Task: estimate the PBE result for the point defect Na_Mg in tetragonal ZnCd₂MgSe₄ [I4̄, #82] (1 out of 4).
Answer: substitution energy E_sub 1.84 eV

Q: What does HSE06@PBE give for the (100) surface of MgNb2O6 [P-421m] (9.5 Å film)?
A: The electron affinity (EA) is 3.91 eV.

Task: estimate the r2SCAN result for the (11-20) surface of SrGaAl2Si [P-3m1] (4.2 Å film) (remark: doubtful: it includes the strain energy of another functional's geometry).
Answer: surface energy γ 0.86 J/m^2

Task: estimate the PBEsol+D3(BJ) result for 2H-cadmium iodide [P3̄m1, #164].
Answer: direction-averaged hole mass mh (harmonic mean) 0.605 m₀

When BaBiO2Cl (Cmcm) is measured, the band gap is 3.71 eV (powder, UV-vis diffuse reflectance).
Task: estimate the r2SCANh result for BaBiO2Cl [Cmcm].
Answer: calculated band gap 4.51 eV

Task: estimate the AM05 result for a (010) film of SnGeO4 (about 7 Å thick (on the ordered crystal's own axes), with S for the outermost O).
Answer: density of states within about 0.2 eV of the Fermi energy 0.181 states/eV per atom

Task: estimate the PBEsol result for the (101̄0) facet of trigonal Ti₃CN₂ [P3̄m1, #164] (thickness t = 7.8 Å).
Answer: electron work function 3.90 eV

Task: estimate the PBE result for the (0 1 0) facet of orthorhombic Mo₂W [Fmmm, #69] (thickness t = 11.1 Å) (remark: doubtful: it includes the strain energy of another functional's geometry).
Answer: surface energy γ 2.95 J/m^2